DFT results

monoclinic PbSiO$_{4}$ (P2/c, #13); r²SCAN; mass density 7.915 g/cm^3; ⟨d$_{NN}$⟩ 1.826 Å; length of lattice vector a 4.653 Å; b-axis lattice constant 5.562 Å; c 4.876 Å; conventional unit-cell parameter β 95.63 deg
rhombohedral CdGa$_{4}$As$_{4}$S (R3m, #160); r²SCAN; mass density 5.173 g/cm^3; ⟨d$_{NN}$⟩ 2.436 Å; length of lattice vector a 4.020 Å; c 49.75 Å; mean distance between the cadmium site and the 4 closest atoms 2.571 Å
rhombohedral Hf$_{3}$N (R-3c, #167); r²SCAN; mass density 13.16 g/cm^3; ⟨d$_{NN}$⟩ 2.235 Å; length of lattice vector a 5.561 Å; c 15.53 Å; mean distance between the hafnium site and the 2 closest atoms 2.235 Å
TaZnAl (P4/nmm); r²SCAN; mass density 9.228 g/cm^3; ⟨d$_{NN}$⟩ 2.726 Å; length of lattice vector a 3.423 Å; c 8.393 Å; mean distance between the zinc site and the 10 closest atoms 2.773 Å
Al6As5Sb (P3m1); r²SCAN; mass density 3.808 g/cm^3; ⟨d$_{NN}$⟩ 2.479 Å; length of lattice vector a 4.062 Å; mean distance between the aluminum site and the 4 closest atoms 2.497 Å
orthorhombic AlTi (Cmme, #67); r²SCAN; mass density 3.802 g/cm^3; ⟨d$_{NN}$⟩ 2.831 Å; length of lattice vector a 4.002 Å; b-axis lattice constant 4.005 Å; c 8.157 Å; mean distance between the aluminum site and the 12 closest atoms 2.835 Å; vs experiment: AlTi (P4/mmm): density 3.91 g/cm³
triclinic ordered Cs$_{0.5}$Rb$_{0.5}$SiH$_{2}$ (P1, #1); r²SCAN; mass density 2.271 g/cm^3; ⟨d$_{NN}$⟩ 1.902 Å; length of lattice vector a 5.548 Å; b-axis lattice constant 6.297 Å; c 6.595 Å; average distance from Rb to its 5 nearest neighbors 3.027 Å
orthorhombic FeC$_{4}$O$_{4}$ (Ibam, #72); r2SCAN+rVV10; mass density 2.252 g/cm^3; ⟨d$_{NN}$⟩ 1.215 Å; length of lattice vector a 6.659 Å; b-axis lattice constant 13.68 Å; c 5.433 Å; mean distance between the iron site and the 4 closest atoms 1.791 Å
orthorhombic Cu$_{2}$SnS$_{3}$ (Cmc2$_{1}$, #36); r²SCAN; mass density 4.733 g/cm^3; ⟨d$_{NN}$⟩ 2.314 Å; length of lattice vector a 11.44 Å; b-axis lattice constant 6.618 Å; c 6.338 Å; average distance from Sn to its 4 nearest neighbors 2.459 Å; vs experiment: a = 11.457, b = 6.627, c = 6.322 Å (laboratory powder XRD, on the paper's own axes); Cu2SnS3 (ZnS type, F-43m): density 4.74 g/cm³ (X-ray)
hexagonal Ti$_{3}$AsN$_{2}$ (P6$_{3}$/mmc, #194); r²SCAN; mass density 5.850 g/cm^3; ⟨d$_{NN}$⟩ 2.189 Å; length of lattice vector a 3.125 Å; c 16.55 Å; mean distance between the arsenic site and the 12 closest atoms 2.862 Å
tetragonal SrFeCoP$_{2}$ (I-4m2, #119); PBEsol; mass density 5.540 g/cm^3; ⟨d$_{NN}$⟩ 2.372 Å; length of lattice vector a 3.707 Å; c 11.53 Å; mean distance between the strontium site and the 20 closest atoms 3.370 Å
tetragonal AuRhCu$_{2}$ (P4/mmm, #123); r²SCAN; mass density 13.09 g/cm^3; ⟨d$_{NN}$⟩ 2.607 Å; length of lattice vector a 4.101 Å; c 3.220 Å; mean distance between the rhodium site and the 12 closest atoms 2.704 Å
orthorhombic Be$_{2}$Zn$_{3}$Se$_{4}$Te (Imm2, #44); r²SCAN; mass density 5.067 g/cm^3; ⟨d$_{NN}$⟩ 2.383 Å; length of lattice vector a 3.920 Å; b-axis lattice constant 3.931 Å; c 27.97 Å; mean distance between the beryllium site and the 4 closest atoms 2.334 Å
orthorhombic CaCrOTe (Pmn2$_{1}$, #31); PBEsol; mass density 4.920 g/cm^3; ⟨d$_{NN}$⟩ 2.152 Å; length of lattice vector a 3.714 Å; b-axis lattice constant 6.561 Å; c 13.06 Å; mean distance between the tellurium site and the 3 closest atoms 2.743 Å
hexagonal Hf$_{5}$Ta (P-62m, #189); PBEsol; mass density 14.19 g/cm^3; ⟨d$_{NN}$⟩ 3.040 Å; length of lattice vector a 5.399 Å; c 4.977 Å; mean distance between the hafnium site and the 12 closest atoms 3.098 Å
orthorhombic ordered Si$_{0.5}$Sn$_{0.5}$ (Pnnm, #58); r²SCAN; mass density 4.518 g/cm^3; ⟨d$_{NN}$⟩ 2.468 Å; length of lattice vector a 6.983 Å; b-axis lattice constant 7.288 Å; c 4.241 Å; avg. 1NN shell distance (Sn site) 2.601 Å
monoclinic AuBiO$_{2}$ (C2/m, #12); HSE06; mass density 9.831 g/cm^3; ⟨d$_{NN}$⟩ 2.041 Å; length of lattice vector a 12.16 Å; b-axis lattice constant 3.602 Å; c 6.850 Å; conventional unit-cell parameter β 99.54 deg
Sr4MgCdP2As2 (Pm); r²SCAN; mass density 4.112 g/cm^3; ⟨d$_{NN}$⟩ 2.790 Å; length of lattice vector a 6.896 Å; b-axis lattice constant 4.500 Å; c 9.118 Å; conventional unit-cell parameter β 93.97 deg
orthorhombic Mn$_{2}$SnO$_{4}$ (Cmmm, #65); r²SCAN; mass density 5.486 g/cm^3; ⟨d$_{NN}$⟩ 2.114 Å; length of lattice vector a 6.223 Å; b-axis lattice constant 9.013 Å; c 3.158 Å; avg. 1NN shell distance (O site) 2.183 Å
tetragonal ordered Mg$_{0.5}$Zn$_{0.5}$Se (I-42d, #122); r²SCAN; mass density 4.206 g/cm^3; ⟨d$_{NN}$⟩ 2.489 Å; length of lattice vector a 5.816 Å; c 11.56 Å; shortest Zn nearest-neighbor distance 2.464 Å
hexagonal ScRh$_{3}$B$_{2}$ (P6/mmm, #191); r²SCAN; mass density 8.276 g/cm^3; ⟨d$_{NN}$⟩ 2.313 Å; length of lattice vector a 5.344 Å; c 3.044 Å; mean distance between the scandium site and the 20 closest atoms 3.075 Å
TiSi (P4/mmm); r²SCAN; mass density 4.402 g/cm^3; ⟨d$_{NN}$⟩ 2.721 Å; length of lattice vector a 2.737 Å; c 3.824 Å; mean distance between the silicon site and the 12 closest atoms 2.726 Å; vs experiment: TiSi (Pnma): density 4.32 g/cm³ (X-ray)
Sn2SeS (C2/m); r²SCAN; mass density 5.590 g/cm^3; ⟨d$_{NN}$⟩ 2.930 Å; length of lattice vector a 13.90 Å; b-axis lattice constant 4.182 Å; c 7.228 Å; conventional unit-cell parameter β 99.82 deg
rhombohedral CsAlC$_{2}$O$_{6}$ (R-3, #148); r²SCAN; mass density 3.538 g/cm^3; ⟨d$_{NN}$⟩ 1.524 Å; length of lattice vector a 4.731 Å; c 20.33 Å; mean distance between the cesium site and the 6 closest atoms 3.039 Å
hexagonal NaZnP (P6$_{3}$/mmc, #194); HSE06; mass density 3.255 g/cm^3; ⟨d$_{NN}$⟩ 2.612 Å; length of lattice vector a 4.037 Å; c 8.630 Å; mean distance between the sodium site and the 12 closest atoms 3.176 Å
orthorhombic CuBiTe (Pmn2$_{1}$, #31); r²SCAN; mass density 8.702 g/cm^3; ⟨d$_{NN}$⟩ 2.708 Å; length of lattice vector a 4.106 Å; b-axis lattice constant 5.509 Å; c 6.752 Å; mean distance between the copper site and the 6 closest atoms 2.738 Å
tetragonal YSeF (P4/nmm, #129); HSE06; mass density 4.858 g/cm^3; ⟨d$_{NN}$⟩ 2.736 Å; length of lattice vector a 4.564 Å; c 6.134 Å; mean distance between the selenium site and the 4 closest atoms 2.793 Å
triclinic BaAl$_{2}$SiSe$_{6}$ (P1, #1); r²SCAN; mass density 4.286 g/cm^3; ⟨d$_{NN}$⟩ 2.433 Å; length of lattice vector a 6.463 Å; b-axis lattice constant 6.570 Å; c 6.714 Å; average distance from Al to its 4 nearest neighbors 2.392 Å
orthorhombic Hf$_{3}$VN$_{4}$ (Pmm2, #25); r²SCAN; mass density 12.21 g/cm^3; ⟨d$_{NN}$⟩ 2.203 Å; length of lattice vector a 3.063 Å; b-axis lattice constant 5.394 Å; c 5.289 Å; mean distance between the vanadium site and the 6 closest atoms 2.186 Å
cubic Y$_{2}$Cu$_{6}$B (Fm-3m, #225); r²SCAN; mass density 7.098 g/cm^3; ⟨d$_{NN}$⟩ 2.310 Å; length of lattice vector a 8.109 Å; avg. 1NN shell distance (Cu site) 2.151 Å
trigonal ordered InSe$_{0.5}$S$_{0.5}$ (P3m1, #156); HSE06+D3; mass density 4.969 g/cm^3; ⟨d$_{NN}$⟩ 2.578 Å; length of lattice vector a 3.950 Å; c 16.85 Å; mean distance between the indium site and the 4 closest atoms 2.631 Å
tetragonal ordered CdS$_{0.25}$Se$_{0.5}$Te$_{0.25}$ (P4/mmm, #123); r²SCAN; mass density 6.710 g/cm^3; ⟨d$_{NN}$⟩ 2.744 Å; length of lattice vector a 4.072 Å; c 11.45 Å; mean distance between the cadmium site and the 6 closest atoms 2.875 Å